DFT results

FeTiSr2O6 in P4/mmm, tetragonal by GGA-PBEsol → density ρ 5.507 g/cc, mean NN distance 2.052 Å, cell length a 3.860 Å, lattice constant c 7.587 Å, mean bond length between the Ti site and its 6 nearest neighbours 1.936 Å
Sr2HfPbO6 in P4/mmm by GGA-PBEsol → formation energy per atom -2.58 eV/atom
SnF2 in P4_12_12, tetragonal, +2% biaxial strain in the (110) plane, other dimensions held by rev-vdW-DF2 (remark: doubtful: it includes the strain energy of another functional's geometry) → elastic strain energy 7.880 meV/atom
NbSiCSn in Cm, monoclinic by PET-OMat-S (machine-learned potential) (remark: without LO-TO splitting) → ω_max(Γ) 755 cm-1
Al3PdNiCe in P6_3/mmc, hexagonal by LAK (remark: doubtful: it includes the strain energy of another functional's geometry) → formation energy per atom -0.69 eV/atom
tetragonal TiPbO3 by r²SCAN → atomic volume 13.2 A^3/atom; vs experiment: volume 12.66 Å³/atom (90 K, diffraction)
Cu5Ni in C2/m, monoclinic by vdW-DF → formation energy per atom 0.01 eV/atom
Bi2O2Se in I4/mmm, tetragonal, -1.5% uniaxial strain along [001] by GGA-PBEsol → strain averaged over the two transverse directions 0.312 %
15R-ZnS, +6.75% shear strain between [11-20] and [1-100] by GGA-PBE → calculated smallest direct gap 2.036 eV; vs experiment: unstrained ZnS (cubic, F-43m): band gap 3.8 eV (single crystal)
cubic BP by HSEsol → calculated energy band gap 1.93 eV; vs experiment: band gap 2.0 eV (adamantine, 300 K)
wurtzite BSb by GGA-PBEsol (remark: without LO-TO splitting) → ω_max(Γ) 620 cm-1
Pd2As in Cmc2_1, orthorhombic, +0.75% biaxial strain in the (001) plane by r²SCAN → atomic volume 15.8 A^3/atom; vs experiment: unstrained Pd2As (Cmc21): volume 14.98 Å³/atom (diffraction)
Sn3SeTe2 in P-3m1, trigonal by PET-OMAD-S (machine-learned potential) → lowest optical-branch frequency at the BZ center (negative for an imaginary mode) 28.84 cm-1
Pb2Ag5O6 in P-31m, trigonal, +2.25% shear strain between [0001] and [11-20] by r²SCAN → mean NN distance 2.169 Å, shortest O nearest-neighbour distance 2.119 Å, first-shell O bond distance (max.) 2.315 Å
ordered Ba0.5Sr0.5TiO3 in P4/mmm, tetragonal by optB88-vdW → calculated smallest direct gap 2.007 eV; vs experiment: Ba0.5Sr0.5TiO3 (alloy, Pm-3m): smallest direct gap 3.96 eV (film, optical transmittance)
In5Cu2 in I4/mmm, tetragonal by GGA-PBE → atomic volume 22.0 A^3/atom
ZrSrN2 in R-3m, rhombohedral, -1.6% biaxial strain in the (0001) plane by BLYP → lowest optical-branch frequency at the BZ center (negative for an imaginary mode) 58.77 cm-1
ordered GaP0.5As0.5 in Pmn2_1, orthorhombic by r²SCAN → cell length a 3.929 Å, cell parameter along the b axis 7.863 Å, lattice constant c 5.556 Å, density ρ 4.747 g/cc, mean NN distance 2.381 Å
TiO2-II in Pbcn, orthorhombic by GGA-PBE → atomic volume 10.5 A^3/atom; vs experiment: TiO2 (P42/mnm): volume 10.41 Å³/atom (diffraction)
RuMo in P-6m2, hexagonal by MACE-MPA-0 (machine-learned potential) (remark: without LO-TO splitting) → ω_max(Γ) 119 cm-1
CuLi4F5 in I4/mmm, tetragonal by r²SCAN → DOS within ~0.2 eV of EF 0.051 states/eV per atom
Co10YLa in Pmmm, orthorhombic by GGA-PBE → formation energy per atom -0.06 eV/atom
ordered KMnP0.5As0.5 in P4mm, tetragonal by MACE-MPA-0 (machine-learned potential) (remark: doubtful: it relaxed to a cell whose proportions differ from the given one's by over 8%) → formation energy per atom -0.40 eV/atom
PbSi2CGe2 in P3m1, trigonal, +0.8% biaxial strain in the (0001) plane by rVV10 → cell length a 3.303 Å, lattice constant c 12.66 Å, density ρ 5.842 g/cc, mean NN distance 2.294 Å, shortest Ge nearest-neighbour distance 2.406 Å, first-shell Ge bond distance (max.) 2.523 Å
RuNiGeSi in P21 by PW91 → atomic volume 13.1 A^3/atom
2H-CoAgO2 in P6_3/mmc, hexagonal, +1.5% biaxial strain in the (0001) plane by SevenNet-0 (machine-learned potential) → lowest optical-branch frequency at the BZ center (negative for an imaginary mode) 37.34 cm-1
VInTe4 in P2/m, monoclinic, +2.25% biaxial strain in the (001) plane by PBE+D3(BJ) → cell length a 6.162 Å, cell parameter along the b axis 3.739 Å, lattice constant c 7.299 Å, density ρ 6.712 g/cc, mean NN distance 2.728 Å, shortest Te nearest-neighbour distance 2.659 Å
AgI in Fm-3m, cubic by LDA (remark: without LO-TO splitting) → ω_max(Γ) 76 cm-1; vs experiment: AgI (P63mc): highest zone-centre phonon 112 cm⁻¹ (nanostructure, Raman scattering)
Ti5Nb2N7 in C2/m by GGA-PBE → cell length a 10.10 Å, cell parameter along the b axis 3.036 Å, lattice constant c 9.124 Å, density ρ 6.241 g/cc, mean NN distance 2.119 Å, cell angle beta (conventional cell) 95.70 deg
AlYSc2O6 in Cm, monoclinic by GGA-PBEsol → formation energy per atom -3.38 eV/atom
Zn6SSe3Te2 in P3m1, at 1.5 GPa by GGA-PBE → cell length a 4.091 Å, lattice constant c 20.04 Å, density ρ 5.240 g/cc, mean NN distance 2.460 Å, shortest Te nearest-neighbour distance 2.580 Å, first-shell Te bond distance (max.) 2.641 Å
CdPbS2 in Cm, monoclinic by r²SCAN+rVV10 → average first-shell bond length around the S site 2.800 Å